wurtzite aluminum nitride, +3% uniaxial strain along [1-100] by HSE06@PBE => theoretical band gap 5.28 eV [lab value: unstrained AlN (wurtzite, P63mc): band gap = 6.2 eV (298 K)]
wurtzite magnesium selenide [P6$_3$mc, No. 186] by GLLB-SC => theoretical band gap 5.00 eV [lab value: MgSe (zinc blende, F-43m): band gap = 4.05 eV (300 K)]
3C-silicon carbide [F$\bar{4}$3m, No. 216], +3% biaxial strain in the (110) plane by GGA-PBE => theoretical band gap 1.16 eV [lab value: unstrained SiC (3C, F-43m): band gap = 2.36 eV (approximate)]
Al$_2$TaRu$_3$ [P4/mmm, No. 123] by LDA+SOC => theoretical band gap 0.00 eV
HfPtSi [F$\bar{4}$3m, No. 216], -1.2% biaxial strain in the (001) plane by HSE06@PBE => theoretical band gap 1.53 eV
TiWAlC [P6$_3$mc, No. 186] by r²SCAN => theoretical band gap 0.00 eV
lithium zinc thiophosphate [I$\bar{4}$, No. 82] by DFT-LDA => theoretical band gap 2.39 eV [lab value: optical gap = 3.38 eV (at an unstated temperature)]
half-Heusler YNiBi [F$\bar{4}$3m, No. 216] by HSE => theoretical band gap 0.34 eV
zinc-blende aluminum arsenide [F$\bar{4}$3m, No. 216], -0.5% uniaxial strain along [111] by HSE06@PBE => theoretical band gap 2.05 eV [lab value: unstrained AlAs (F-43m): band gap = 2.15 eV (300 K)]
SrMgO2 [P4/mmm] by GW (G0W0@PBEsol) => theoretical band gap 3.46 eV
Ni$_3$CdN [Pm$\bar{3}$m, No. 221] by AM05 => theoretical band gap 0.00 eV
zinc(II) oxide [F$\bar{4}$3m, No. 216], +2% biaxial strain in the (111) plane by GW (G0W0@PBE) => theoretical band gap 1.67 eV [lab value: unstrained ZnO (zinc blende, F-43m): band gap = 3.27 eV]
zinc-blende aluminium phosphide [F$\bar{4}$3m, No. 216] by HSE => theoretical band gap 2.30 eV [lab value: band gap = 2.4 eV (300 K)]
BaAlGeH [P3m1, No. 156] by HSE03 => theoretical band gap 1.08 eV
wurtzite zinc sulphide by GGA-PBE => theoretical band gap 2.08 eV [lab value: band gap = 3.91 eV (2H, 2 K, gap at Gamma)]
MgCu2-type BaRh$_2$, on the lattice of SrRh2 by GGA-PBEsol => theoretical band gap 0.00 eV [lab value: unstrained BaRh2 (C15, Fd-3m): band gap = 0 eV (a metal, no gap)]